First-principles data

AsGa4P2Sb in R3m, at the lattice parameters of In4P2AsSb by MACE-MPA-0 (machine-learned potential) → c44 22.69 GPa, ν_VRH 0.013, polycrystalline longitudinal elastic wave velocity vl 3.530 km/s, polycrystalline shear wave velocity 2.479 km/s, Debye temperature ΘD from the average sound velocity 259.0 K
S3Sb2 in R-3m by SevenNet-0+D3(BJ) (machine-learned potential) → c44 17.38 GPa, ν_VRH 0.360
FeO2Zn in P-6m2 by MACE-MPA-0 (machine-learned potential) (remark: not the ground state) → c44 43.81 GPa, ν_VRH 0.366, polycrystalline longitudinal elastic wave velocity vl 5.737 km/s, polycrystalline shear wave velocity 2.634 km/s, Debye temperature ΘD from the average sound velocity 383.4 K
ordered CdS0.75Te0.25 in P3m1 by MACE-MPA-0 (machine-learned potential) → c44 11.78 GPa, ν_VRH 0.362, polycrystalline longitudinal elastic wave velocity vl 3.534 km/s, polycrystalline shear wave velocity 1.643 km/s, Debye temperature ΘD from the average sound velocity 179.8 K
CoPtRu2Si8 in R3m by PET-OMat-S (machine-learned potential) → c44 51.47 GPa
HgMgS3Zn in P3m1 by MACE-MPA-0 (machine-learned potential) → c44 17.38 GPa
BaMn2O6Sn in P4/mmm by PET-OMat-S (machine-learned potential) → c44 72.74 GPa, ν_VRH 0.290, polycrystalline longitudinal elastic wave velocity vl 6.064 km/s, polycrystalline shear wave velocity 3.295 km/s, Debye temperature ΘD from the average sound velocity 476.6 K
AuNi3 in R-3m by PET-OMat-S (machine-learned potential) → c44 55.46 GPa, ν_VRH 0.351, polycrystalline longitudinal elastic wave velocity vl 4.626 km/s, polycrystalline shear wave velocity 2.214 km/s, Debye temperature ΘD from the average sound velocity 316.5 K
face-centered cubic Rh by SCAN → c44 183.8 GPa, direction-averaged Drude plasma frequency 10.43 eV, ⟨ρλ⟩ (orientational average) 3.251 10⁻¹⁶ Ω m², ν_VRH 0.251, polycrystalline longitudinal elastic wave velocity vl 6.286 km/s, polycrystalline shear wave velocity 3.623 km/s; vs expt.: C44 184 GPa (single crystal), plasma energy 4.16 eV (from infrared Drude fit, optical), Poisson's ratio 0.27, longitudinal speed of sound 6.19 km/s, transverse speed of sound 3470 m/s, or 3.47 km/s; Rh (Fm-3m): product of resistivity and mean free path 4.5 10⁻¹⁶ Ω m² (film, by Fuchs' model, Fuchs-Sondheimer fit of resistivity against thickness)
CVZr2 in P63/mmc by SevenNet-0 (machine-learned potential) → c44 20.58 GPa
PtSi in Pm-3m, at the lattice parameters of CoSi by DFT-PBE → c44 225.4 GPa, ν_VRH 0.446
ordered Sn0.375Si0.625 in R3m by GFN1-xTB (tight binding) → c44 22.36 GPa
BeZnSeTe in P3m1 by MACE-MPA-0 (machine-learned potential) → c44 25.26 GPa, ν_VRH 0.299, polycrystalline longitudinal elastic wave velocity vl 4.306 km/s, polycrystalline shear wave velocity 2.304 km/s, Debye temperature ΘD from the average sound velocity 268.2 K
B2 RhAl in Pm-3m by r2SCAN+rVV10 → c44 125.5 GPa, ν_VRH 0.287, polycrystalline longitudinal elastic wave velocity vl 6.657 km/s, polycrystalline shear wave velocity 3.638 km/s, Debye temperature ΘD from the average sound velocity 512.2 K
Cd4Hg2S3Se3 in P3m1 by MACE-MPA-0 (machine-learned potential) → c44 11.66 GPa, ν_VRH 0.360, polycrystalline longitudinal elastic wave velocity vl 3.274 km/s, polycrystalline shear wave velocity 1.531 km/s, Debye temperature ΘD from the average sound velocity 168.0 K
Mn2Ni5Pt in P4/mmm by PET-OMat-S (machine-learned potential) → c44 129.6 GPa
AsIn3O6 in R3 by SevenNet-0 (machine-learned potential) → c44 27.96 GPa, ν_VRH 0.386, polycrystalline longitudinal elastic wave velocity vl 4.502 km/s, polycrystalline shear wave velocity 1.937 km/s, Debye temperature ΘD from the average sound velocity 274.9 K
AuPd in Pm-3m by AM05 → c44 102.8 GPa, ν_VRH 0.400
wurtzite AsIn in P63mc by GFN1-xTB (tight binding) → c44 11.49 GPa, ν_VRH 0.371, Vickers hardness (empirical model) 2.246 GPa, polycrystalline longitudinal elastic wave velocity vl 3.602 km/s, polycrystalline shear wave velocity 1.629 km/s, Debye temperature ΘD from the average sound velocity 179.8 K; vs expt.: AsIn (F-43m): Poisson's ratio 0.3, Knoop hardness 380 kgf/mm², or 3.73 GPa (25 g load, orientation-dependent), longitudinal speed of sound 4.35 km/s, transverse speed of sound 2.35 km/s; AsIn (zinc blende, F-43m): Debye temperature 247 K
Ge3Sb4 in P63/m by PET-OMAD-S (machine-learned potential) → c44 12.98 GPa, ν_VRH 0.347, polycrystalline longitudinal elastic wave velocity vl 2.865 km/s, polycrystalline shear wave velocity 1.386 km/s, Debye temperature ΘD from the average sound velocity 145.7 K
AlGaSi6Zr10 in P-31m by PET-MAD-S 1.6 (machine-learned potential) → c44 70.15 GPa, ν_VRH 0.238, polycrystalline longitudinal elastic wave velocity vl 6.133 km/s, polycrystalline shear wave velocity 3.594 km/s, Debye temperature ΘD from the average sound velocity 448.4 K
Be5Sc in P6/mmm by PET-OMAD-S (machine-learned potential) → c44 131.6 GPa, ν_VRH 0.138, polycrystalline longitudinal elastic wave velocity vl 9.752 km/s, polycrystalline shear wave velocity 6.320 km/s, Debye temperature ΘD from the average sound velocity 950.2 K
BeHgS4Zn2 in P3m1 by MACE-MPA-0 (machine-learned potential) → c44 24.60 GPa, ν_VRH 0.317, polycrystalline longitudinal elastic wave velocity vl 4.695 km/s, polycrystalline shear wave velocity 2.432 km/s, Debye temperature ΘD from the average sound velocity 297.4 K
CoCuNi in P3m1 by EAM (force field) → c44 60.01 GPa, ν_VRH 0.302, polycrystalline longitudinal elastic wave velocity vl 5.281 km/s, polycrystalline shear wave velocity 2.810 km/s, Debye temperature ΘD from the average sound velocity 417.1 K
AgCl in P63mc by PET-OMat-S (machine-learned potential) → c44 4.28 GPa
CdCl2-type MnCl2 in R-3m, on the lattice of CdCl2 by vdW-DF-C09 → c44 6.65 GPa, maximum local spin moment 4.648 Bohr magnetons, ν_VRH 0.211
Hg2MgS2Se in P3m1 by PET-OMAD-S (machine-learned potential) → c44 11.52 GPa
rock-salt ZrN in Fm-3m by WC → c44 118.3 GPa, ν_VRH 0.252, polycrystalline longitudinal elastic wave velocity vl 8.022 km/s, polycrystalline shear wave velocity 4.619 km/s, Debye temperature ΘD from the average sound velocity 668.4 K; vs expt.: C44 138 GPa (295 K, neutron scattering), Poisson's ratio 0.25, Debye temperature 515 K (calorimetric, heat capacity)
BCRu in P63mc by PET-OMat-S (machine-learned potential) → c44 8.38 GPa, ν_VRH 0.382
N3Nb2Ti in P-3m1 by MACE-MPA-0 (machine-learned potential) → c44 172.8 GPa, ν_VRH 0.333, polycrystalline longitudinal elastic wave velocity vl 7.846 km/s, polycrystalline shear wave velocity 3.930 km/s, Debye temperature ΘD from the average sound velocity 600.4 K
O4TaTi in R-3m by CHGNet 0.3.0 (machine-learned potential) → c44 124.0 GPa, ν_VRH 0.358, polycrystalline longitudinal elastic wave velocity vl 6.685 km/s, polycrystalline shear wave velocity 3.145 km/s, Debye temperature ΘD from the average sound velocity 488.9 K
C2SiZr in R3m by PET-MAD-S 1.6+D3(BJ) (machine-learned potential) (remark: doubtful: the cell is unstable against strain in DFT) → c44 25.31 GPa, ν_VRH 0.334, polycrystalline longitudinal elastic wave velocity vl 7.282 km/s, polycrystalline shear wave velocity 3.637 km/s, Debye temperature ΘD from the average sound velocity 513.3 K